Computed values

In experiments on TlAgSe (Pnma) at ambient pressure, the volume is 25.11 Å³/atom (diffraction). With DFT-PBEsol, we obtain for TlAgSe (space group P4/mmm) (P = 15 GPa) a volume of 22 A^3/atom.

With DFT-PBE, we obtain for ordered Ga₀.₅Al₀.₅N (space group P3m1) (-1.5% equibiaxial strain in (112̄0)) an effective mass of electrons of 0.23 mₑ.